Computed values

With HSE06, we obtain for Er2Ti2O7 (Fd-3m) a cell volume per atom of 11.4 A^3/atom.
With r2SCAN, we obtain for the (120) surface plane of Zr6ON2 (Pnnm) a work function Φ of 3.75 eV.
Calculations on a neutral O vacancy (V_O) in Lu2ZrO5 (Cmcm) with r2SCAN yield a change in total cell magnetization due to one vacancy of 0.00 μ_B.
With a learned potential, on slabs that it relaxed and DFT didn't, we obtain for ZrSnTe4 (Cmc21) an average surface energy of the equilibrium crystal shape from slabs relaxed with a machine-learned potential rather than DFT of 0.34 J/m^2, a relative area of the predominant {hkl} family on the equilibrium crystal shape (ECS), from MLIP-optimized slabs without DFT reoptimization of 39 %, an equilibrium morphology flatness from MLFF-optimised slabs without DFT re-optimisation of 2.14, an elongation of the Wulff construction from slabs optimized with a machine learning interatomic potential but not with DFT of 1.71 and a Wulff shape sphericity (MLIP-relaxed slabs, no DFT relaxation) of 0.78.
Calculations on Mg6TiO8 (Fm-3m) with derived from a search for surface states (r2SCAN) yield a fraction of the bulk semilocal band gap retained at the surface of 89 %.
Calculations on orthorhombic ZnSiN2 (Pna21) with r2SCAN yield a magnetic moment of 0.00 Bohr magnetons per atom.
Calculations on SbTe2Se6 (C2/m) with r2SCAN+rVV10 yield a shear modulus μ of 14 GPa and a modulus of elasticity in tension of 37 GPa.
Calculations on BaS4O13 (C2/c) with r2SCAN yield a cell volume per atom of 14.6 A^3/atom.
With HSEsol, we obtain for CdIn2SnAs4 (I-42m) a calculated min. direct gap of 0.32 eV, a bandgap calculated with spin–orbit coupling (SOC) of 0.22 eV, a density of 5.72 g/cm^3 and an energy above the lowest-energy combination of other phases of 1 meV per atom.
With r2SCAN+rVV10, we obtain for IrB26N27 (Cm) a density of 2.96 g/cm^3, an energy above the lowest-energy combination of other phases of 87 meV per atom and a cohesive energy (E_coh) of 6.84 eV per atom.
With AMSET in r2SCAN with spin-orbit coupling, we obtain for ZnInGaO4 (C2/m) (temperature: 300, carriers: electrons, doping: 19) an electron mobility at 300 K (AMSET) of 272 cm²/Vs, a Seebeck coefficient calculated with AMSET at 300 K and an electron concentration of 10¹⁹ cm⁻³ of -110 μV/K and an AMSET power factor at 300 K and optimal electron doping of 3.5 μW/(cm K²). Experiment gives ZnInGaO4 (amorphous) an electron mobility of 20.8 cm²/(V s) (7.7e+19 carriers per cm³, 298 K, Hall mobility, n-type, nominal target composition, film Zn content differs, van der Pauw).
Calculations on Mg15SnTe8S8 (C2) (pH: 7) with a Pourbaix diagram (r2SCAN, with tabulated energies of ions and oxides) yield a Pourbaix decomposition energy at pH 7 and 1.23 V of 4.52 eV per atom, a fraction of atoms, not counting oxygen and hydrogen, that pass into solution or the gas phase at pH 7 and a potential of 1.23 V of 97 % and a volume of oxygen-bearing solid decomposition products relative to the original volume at 1.23 V and pH 7 of 0.0.
With r2SCAN, we obtain for Lu2MgS4 thiospinel an elongation of the Wulff shape of 1, an equilibrium morphology flatness of 1, a surface energy weighted by Wulff facet area fractions of 0.747 J/m^2, a ΔE_f (5 nm particle) of -2.008 eV per atom and a sphericity of the Wulff shape of 0.91.
With r2SCAN, we obtain for a neutral S vacancy (V_S) in Li3NbS4 (P-43m) a change in total cell magnetization due to one vacancy of 0.00 μ_B.
With the study of adsorption in HSE06+D4 (starting from r2SCAN's structures), we obtain for the (110) surface plane of LiNiSbO4 (P4122) (slab: large) an adsorption energy E_ads of OH calculated using HSE06 with the D4 dispersion correction of 0.58 eV.
Calculations on Cd2Mn3O8 (C2/m) with r2SCAN yield a shear modulus μ of 57 GPa and a modulus of elasticity in tension of 153 GPa.
With r2SCAN, we obtain for the (110) surface plane of MgPt6Cu (Fm-3m) a work function Φ of 4.86 eV.
With the study of doping limits (r2SCAN, against HSE06's band edges), we obtain for KNaCdO2 (C2/m) an E_CBM − E_pin for n-type doping of 0.039 eV.
With r2SCAN, we obtain for ErCu3Se3 (P-31m) a density of 7.28 g/cm^3 and an energy above the lowest-energy combination of other phases of 18 meV per atom. Measurements on ErCu3Se3 (trigonal, Cu2Gd2/3Se2 type, P-3m1) find a density of 7.16 g/cm³ (X-ray).
With HSE06, we obtain for LaYTe3 (Fddd) (carriers: holes) a HSE06 hole effective mass along the lightest direction of 0.34 m0, a HSE06-calculated hole mass m_h along the highest-mass direction of 0.74 m0, an assured DOS mass m_d* for holes from HSE06 of 0.42 m0, a HSE06 hole complexity factor of 0.8, an assured p-type complexity factor at the HSE06 level of 0.8 and a minimum same-k energy spacing between the topmost valence band and the next near the valence band maximum in HSE06 of 0.09 eV.
Calculations on Mn4Pt10ZnGe (P2/m) with r2SCAN yield a bulk elastic modulus of 205 GPa.
Calculations on BaScO3 (Pm-3m) with HSE06 yield a cell volume per atom of 14.6 A^3/atom.
Calculations on a Cl interstitial (Cl_i) in Zr7N8 (P-1) with r2SCAN yield an E_bind (single Cl interstitial) of -2.75 eV, an excess volume of the cell with one added Cl atom over the pristine cell of 13.7 Å^3 and a change in total magnetic moment of the cell on adding one Cl atom of 0.00 μ_B.
With r2SCAN+rVV10, we obtain for anti-Ruddlesden–Popper Ca4Bi2O a cell volume per atom of 26.1 A^3/atom.